{"formula": "Cr2Pd9Sb", "sg": "P4/mmm", "xc": "r2SCAN meta-GGA", "length of lattice vector a [Å]": 3.947, "length of lattice vector c [Å]": 11.73}
{"formula": "Sn3Ge3Si2", "sg": "R3m", "xc": "r2SCAN meta-GGA", "length of lattice vector a [Å]": 4.192, "length of lattice vector c [Å]": 41.76}
{"formula": "CeCr₂CSi₂", "sg": "P4/mmm, no. 123", "experiment": "a = 4.019, c = 5.29 Å (polycrystal, powder XRD)", "xc": "GGA-PBEsol", "length of lattice vector a [Å]": 3.941, "length of lattice vector c [Å]": 5.210}
{"formula": "ordered Mg₀.₄Cd₀.₂Zn₀.₄Te", "sg": "I4̄m2, no. 119", "case": "Na substitutional on Mg (NaMg), 1-in-6 replacement", "xc": "r2SCAN meta-GGA", "length of lattice vector a [Å]": 4.457, "length of lattice vector c [Å]": 32.45, "⟨d⟩ from the doped site to its 4 NNs [Å]": 2.969, "change in cell volume per atom [%]": 0.998}
{"formula": "zirconium tantalum carbide ZrTa₄C₃", "sg": "P6₃/mmc, no. 194", "case": "Hf substitutional on Zr (HfZr), doped with 16.7% hafnium", "xc": "r2SCAN meta-GGA", "length of lattice vector a [Å]": 3.138, "length of lattice vector c [Å]": 25.67, "⟨d⟩ from the doped site to its 12 NNs [Å]": 3.143, "change in cell volume per atom [%]": -0.169}
{"formula": "Ga₃N₂P", "sg": "P3m1, no. 156", "case": "Si substitutional on Ga (SiGa) (next to 1 N), 1-in-12 replacement", "xc": "r2SCAN meta-GGA", "length of lattice vector a [Å]": 3.401, "length of lattice vector c [Å]": 8.419, "average nearest-neighbor distance at the doped site [Å]": 1.775, "change in cell volume per atom [%]": -0.059}
{"formula": "zirconium tin sulfide ZrSn₃S₈", "sg": "P3m1, no. 156", "case": "Pb substitutional on Sn (PbSn) (site 3 of 3), doped with 11.1% lead", "xc": "HSE06+D3", "length of lattice vector a [Å]": 3.663, "length of lattice vector c [Å]": 24.36, "⟨d⟩ from the doped site to its 6 NNs [Å]": 2.635, "change in cell volume per atom [%]": 0.503}
{"formula": "ordered Sr₀.₅Ca₀.₅SnO₃", "sg": "Pmn2₁, no. 31", "xc": "r2SCAN meta-GGA", "length of lattice vector a [Å]": 7.989, "unit cell dimension b [Å]": 5.718, "length of lattice vector c [Å]": 5.622}
{"formula": "L12 TiIr3", "sg": "Pm-3m", "case": "W substituting for Ir, 1 in 24", "xc": "r2SCAN meta-GGA", "length of lattice vector a [Å]": 3.860, "⟨d⟩ from the doped site to its 12 NNs [Å]": 2.749, "change in cell volume per atom [%]": 0.712}
{"formula": "SiGe", "sg": "P-4m2", "case": "Sn substituting for Ge (next to 2 Ge and 2 Si), 1 in 32", "xc": "HSE06 hybrid DFT", "length of lattice vector a [Å]": 3.937, "length of lattice vector c [Å]": 11.13, "⟨d⟩ from the doped site to its 4 NNs [Å]": 2.556, "change in cell volume per atom [%]": 0.748}
{"formula": "RhPtCuAl", "sg": "F-43m", "case": "Ir substituting for Pt, 1 in 8", "xc": "r2SCAN meta-GGA", "length of lattice vector a [Å]": 5.965, "⟨d⟩ from the doped site to its 8 NNs [Å]": 2.565, "change in cell volume per atom [%]": -0.230}
{"formula": "CuAu₅Sn₄ intermetallic", "sg": "I4, no. 79", "xc": "r2SCAN meta-GGA", "length of lattice vector a [Å]": 8.539, "length of lattice vector c [Å]": 5.694, "calculated density [g/cm^3]": 12.19, "nearest-neighbor distance averaged over all atoms [Å]": 2.725, "shortest interatomic distance [Å]": 2.653}
{"formula": "Heusler Co₂MnGa", "sg": "Fm3̄m, no. 225", "case": "Cr substitutional on Co (CrCo), 1-in-16 replacement", "xc": "r2SCAN meta-GGA", "remark": "doubtful", "length of lattice vector a [Å]": 5.704, "⟨d⟩ from the doped site to its 8 NNs [Å]": 2.525, "change in cell volume per atom [%]": 1.417}
{"formula": "ZrSe₂Br₂", "sg": "C2/m, no. 12", "xc": "HSE06+D3", "length of lattice vector a [Å]": 6.782, "unit cell dimension b [Å]": 12.42, "length of lattice vector c [Å]": 7.214}
{"formula": "CeZn2Al2", "sg": "I4/mmm", "xc": "GGA-PBEsol", "length of lattice vector a [Å]": 4.150, "length of lattice vector c [Å]": 10.73, "calculated density [g/cm^3]": 5.836, "nearest-neighbor distance averaged over all atoms [Å]": 2.612, "shortest interatomic distance [Å]": 2.391}
{"formula": "rubidium cerium selenide RbCeSe₂", "sg": "R3̄m, no. 166", "experiment": "a = 4.395, c = 23.786 Å (alpha-NaFeO2 type delafossite, 300 K, synchrotron x-ray and neutron powder co-refinement)", "xc": "GGA-PBEsol", "length of lattice vector a [Å]": 4.328, "length of lattice vector c [Å]": 23.56, "calculated density [g/cm^3]": 5.000, "nearest-neighbor distance averaged over all atoms [Å]": 3.074, "shortest interatomic distance [Å]": 2.956}
{"formula": "VB3", "sg": "R-3m", "xc": "r2SCAN meta-GGA", "length of lattice vector a [Å]": 2.934, "length of lattice vector c [Å]": 24.96}
{"formula": "C40 WSi₂", "case": "Nb substitutional on Si (NbSi), 1-in-18 replacement", "xc": "r2SCAN meta-GGA", "length of lattice vector a [Å]": 4.624, "length of lattice vector c [Å]": 6.646, "⟨d⟩ from the doped site to its 10 NNs [Å]": 2.685, "change in cell volume per atom [%]": 2.564}
{"formula": "scandium tin arsenide Sc₂SnAs", "sg": "R3̄m, no. 166", "xc": "r2SCAN meta-GGA", "length of lattice vector a [Å]": 3.787, "length of lattice vector c [Å]": 21.96}
{"formula": "zirconium gallium germanide Zr₄GaGe₇", "sg": "C2, no. 5", "case": "Zn substitutional on Ga (ZnGa), 1-in-4 replacement", "xc": "r2SCAN meta-GGA", "length of lattice vector a [Å]": 5.368, "unit cell dimension b [Å]": 5.367, "length of lattice vector c [Å]": 15.34, "⟨d⟩ from the doped site to its 8 NNs [Å]": 2.805, "change in cell volume per atom [%]": -0.058}
{"formula": "indium telluride In₇Te₁₀", "sg": "R32, no. 155", "experiment": "a = 14.873, c = 18.91 Å (diffraction)", "xc": "HSE06 hybrid DFT", "length of lattice vector a [Å]": 15.32, "length of lattice vector c [Å]": 19.19}
{"formula": "TiAu₂ intermetallic", "sg": "I4/mmm, no. 139", "case": "Pt substitutional on Au (PtAu), 1-in-18 replacement", "xc": "r2SCAN meta-GGA", "length of lattice vector a [Å]": 3.432, "length of lattice vector c [Å]": 8.541, "⟨d⟩ from the doped site to its 10 NNs [Å]": 2.801, "change in cell volume per atom [%]": -0.620}
{"formula": "famatinite-type Cu₃SbSe₄", "experiment": "a = 5.654, c = 11.256 Å (298 K), density = 6 g/cm³ (298 K, pycnometric)", "xc": "GGA-PBEsol", "length of lattice vector a [Å]": 5.632, "length of lattice vector c [Å]": 11.20, "calculated density [g/cm^3]": 5.875, "nearest-neighbor distance averaged over all atoms [Å]": 2.407, "mean separation ⟨d⟩ between selenium and its 4 closest neighbors [Å]": 2.439}
{"formula": "Nb₄Mo₃Cr intermetallic", "sg": "P4/mmm, no. 123", "xc": "GGA-PBEsol", "length of lattice vector a [Å]": 3.165, "length of lattice vector c [Å]": 12.66, "calculated density [g/cm^3]": 9.316, "nearest-neighbor distance averaged over all atoms [Å]": 2.734, "shortest interatomic distance [Å]": 2.701}